DFT results

Crystal & Space group & Case & measured & Method & Remark & Result \\
\hline
L10 NiCu & P4/mmm & (101) surface, 10.0 Å film & - & DFT-LDA & - & work function φ 5.4 eV \\
Al12P9Sb2As & Cm & - & - & SevenNet-0 (machine-learned potential) & - & isotropic shear modulus μ (Hill approximation) 31.44 GPa; E_Hill 83.17 GPa; highest zone-center phonon frequency of the computed cell 418.5 1/cm; mixing energy relative to Al4P3As and Al4P3Sb in the R3m structure -2.239 meV atom⁻¹; νH 0.323; Vickers hardness predicted by an empirical model 4.748 GPa \\
W-Mo compound W2Mo & No. 67 & (110) facet, 3.8 Å thick & - & r2SCAN meta-GGA & doubtful: it includes the strain energy of another functional's geometry & surface energy γ 3.5 J/m² \\
cubic BAs & No. 216 & (110) facet, 15.3 Å thick & - & GGA-PBE & - & VBM depth below vacuum 5.1 eV \\
Hf3ZrS4Se4 & Pm & - & - & HSE06 hybrid DFT & - & calculated min. direct gap 1.314 eV \\
Fe-Co-Ni-Pt compound Fe6Co4NiPt & No. 12 & - & - & BLYP & - & DOS within ~0.4 eV of EF 1.028 states/eV per atom; near-EF spin polarization -68.36 %; maximum spin magnetic moment on a single atom 2.753 Bohr magnetons \\
tantalum palladium sulfide Ta2PdS6 & No. 12 & P substitutional on S (site 1 of 3), 1/18 substitution & - & PBE+D3(BJ) & - & DOS within ~0.4 eV of EF 0.224 states/eV per atom \\
MgNSe3 & No. 148 & - & - & DFT-LDA & - & DOS within ~0.2 eV of EF 0.159 states/eV per atom \\
elpasolite Cs2KScCl6 & - & neutral K antisite on the Cs site, 30-atom simulation cell & - & GGA-PBE & - & mean radial displacement of the defect's first coordination shell (positive outward) -0.026 Å; maximum change in position of a host atom 0.043 Å \\
rock-salt CaTe & - & (110) facet, 20.0 Å thick & CaTe (Fm-3m): electron affinity = 3.53 eV (temperature dependence of conductivity and thermionic emission) & GGA-PBEsol & - & E_vac − E_CBM 3.1 eV \\
yttrium titanium germanide YTiGe & No. 129 & (100) facet, 10.0 Å thick & - & GGA-PBEsol & - & calculated VBM–CBM gap 0.0 eV \\
Hf-Ga compound HfGa2 & No. 141 & (001) facet, 12.6 Å thick & - & GGA-PBEsol & - & mean nearest-neighbour distance 2.768 Å; film thickness (nucleus to nucleus) 10.80 Å; min. internuclear distance 2.732 Å \\
ordered LiTa0.5Nb0.5O3 & No. 146 & neutral Ta vacancy defect, 40-atom simulation cell & - & GGA-PBE & - & mean radial displacement of the defect's first coordination shell (positive outward) 0.312 Å; maximum change in position of a host atom 0.684 Å \\
indium aluminum oxide InAlO3 & No. 160 & (11-20) facet, 9.7 Å thick & - & r2SCAN meta-GGA & - & VBM depth below vacuum 5.9 eV \\
InAlAs2 & P-3m1 & Sn substituting for As, 25% Sn & - & GGA-PBEsol & - & DOS within ~0.4 eV of EF 0.347 states/eV per atom \\
L12 Fe3Ni & - & - & - & GGA-PBEsol & - & volume per atom 11 Å3/atom \\
Te & No. 5 & neutral interstitial O atom, 24-atom simulation cell, -2% equibiaxial strain parallel to (11-20) & - & PBE+D3 & - & calculated HOMO-LUMO gap 0.081 eV \\
GeSc2SeTe3 & No. 44 & - & - & GGA-PBEsol & - & lattice parameter a 5.715 Å; b lattice parameter 5.801 Å; length of lattice vector c 11.23 Å \\
ordered In0.8Al0.2Sb & No. 8 & (010) facet, 4.6 Å thick & - & GGA-PBEsol & - & VBM depth below vacuum 4.9 eV \\
InGa2P2As & Cm & (010) surface, 6.0 Å film & - & r2SCAN meta-GGA & - & surface energy γ 0.8 J/m² \\
ordered AlSe0.5S0.5 & No. 187 & P substitutional on Se, P doping level: 12.5% & - & revPBE+D3(BJ) & - & maximum spin magnetic moment on a single atom 0.123 Bohr magnetons \\
ordered Na0.5Li0.5Ta0.5Nb0.5O3 & No. 146 & Cd substitutional on Li, 1/4 substitution & - & GGA-PBE & doubtful & cell spin magnetic moment 0.000 Bohr magnetons; maximum spin magnetic moment on a single atom 0.000 Bohr magnetons \\
ordered Ga0.25Al0.75N & No. 8 & (010) facet, 6.3 Å thick & - & HSE06@PBE & - & E_vac − E_CBM 3.0 eV \\
theta-Al2O3 & - & (100) facet, 17.4 Å thick & Al2O3 (phase not stated): electron affinity = 1.92 eV & GGA-PBE & - & E_vac − E_CBM 2.6 eV \\